formula	symmetry	case	functional	remark	result	experimental value
Ba₂Au₂CS	No. 187	-	r2SCAN	-	enthalpy of formation -0.32 eV per atom	-
Nb-Mo-Ir-Pt compound Nb₂Mo₄IrPt	No. 6	uniaxial [010] strain of +0.8%	LDA	-	atomic volume 15.5 Å^3/atom	-
PtSeTe	-	free-standing 2D crystal	LDA	-	density of states within about 0.2 eV of the Fermi energy 0.307 states/eV per atom	-
HfNbSi4	Amm2	-	LAK	-	density of states within about 0.2 eV of the Fermi energy 0.406 states/eV per atom	-
Ta4N5	I4/m	-1% biaxial strain in the (110) plane	PBEsol	-	length of lattice vector c 4.220 Å; mass density 13.45 g/cm3; average nearest-neighbor distance 2.088 Å; minimum distance from N to its nearest neighbors 2.063 Å; longest center-to-vertex distance in the N coordination polyhedron 2.213 Å; out-of-plane strain normal to (110) 0.658 %	unstrained Ta4N5 (tetragonal, I4/m): a = 6.84, c = 4.241 Å
magnesium cobalt germanide (MgCo₆Ge₆)	No. 191	-	PBEsol	-	enthalpy of formation -0.31 eV per atom	-
lead aluminum niobium oxide (Pb₂AlNbO₆)	No. 123	+1.5% (001) biaxial strain	PBE	doubtful	average electron effective mass 0.43 m_0	-
molybdenum thallium telluride (Mo₃TlTe₃)	No. 176	uniaxial [0001] strain of -1.6%	PET-MAD-S 1.6 (machine-learned potential)	-	atomic volume 26.8 Å^3/atom	unstrained Mo3TlTe3 (P63/m): volume = 25.20 Å³/atom (diffraction)
Ni3Ag3Sn2	P-4m2	-3% biaxial strain in the (110) plane	LDA	-	atomic volume 14.7 Å^3/atom	-
2H-ZnS	-	-3.6% (112̄0) biaxial strain	Stillinger-Weber (force field)	-	atomic volume 19.2 Å^3/atom	unstrained ZnS (P63mc): volume = 19.81 Å³/atom (diffraction)
ruthenium cobalt nickel silicide (Ru₂CoNiSi₈)	No. 160	-	MACE-MPA-0 (machine-learned potential)	without LO-TO splitting	ω_max(Γ) 359 cm⁻¹	-
iron manganese nickel boride (Fe₂MnNiB₂)	No. 42	-	PET-OMat-S (machine-learned potential)	-	enthalpy of formation -0.29 eV per atom	-
CoNiSi4	R-3m	-	SevenNet-0 (machine-learned potential)	-	atomic volume 13.1 Å^3/atom	-
EuSrSeTe	No. 160	uniaxial [0001] strain of -1.5%	PBE	-	atomic volume 32.8 Å^3/atom	-
GaBP₂	No. 187	-	r2SCAN	-	theoretical energy gap 0.28 eV	-
lithium bismuth titanium oxide (LiBiTi₂O₆)	No. 146	-2% (0001) biaxial strain	r2SCAN	doubtful	average electron effective mass 1.76 m_0	-